Computed values

* trigonal K1 Na1 Sn7 in P3m1, #156, at the lattice parameters of KNaPb$_7$: r2SCAN+SOC electronic density of states near the Fermi level (within about 0.2 eV) 0.494 states/eV per atom
* trigonal Al1 Ga5 N4 P2 in P3m1, #156, biaxial ε$_∥$ = -3%, (0001) plane: PBE electronic density of states near the Fermi level (within about 0.4 eV) 0.094 states/eV per atom, strain energy per atom 21.46 meV per atom, direction-averaged in-plane stress σ$_{ip}$ (positive for tension) -7.953 GPa
* hexagonal Al1 N2 Sc1 in P$\bar{6}$m2, #187: r2SCAN lowest zone-center optical phonon frequency (negative if imaginary) -136.2 cm⁻¹
* trigonal Al1 Co1 Ti1 in P3m1, #156: PBE (remark: without LO-TO splitting) ω$_{max}$(Γ) 303 cm⁻¹
* orthorhombic CrVO$_4$: PBE lattice parameter a 5.585 angstrom, unit-cell edge length b 8.355 angstrom, length of lattice vector c 6.103 angstrom, mass per unit volume 3.893 g/cc, mean distance to the closest neighbouring atom 1.763 angstrom, shortest O nearest-neighbour distance 1.669 angstrom; vs experiment: a = 5.589, b = 8.252, c = 5.993 Å (on the paper's own axes)
* trigonal Cd1 S4 Zn3 in P3m1, #156, -2.4% uniaxial strain parallel to [1$\bar{1}$00]: PET-OMat-S (machine-learned potential) V/N 21.4 Å^3/atom
* tetragonal Ag2 Au2 Pd1 Sb1 in P$\bar{4}$m2, #115: PET-MAD-S 1.6 (machine-learned potential) E$_f$ 0.15 eV per atom
* Cd3In in R-3m: PBE mass per unit volume 7.880 g/cc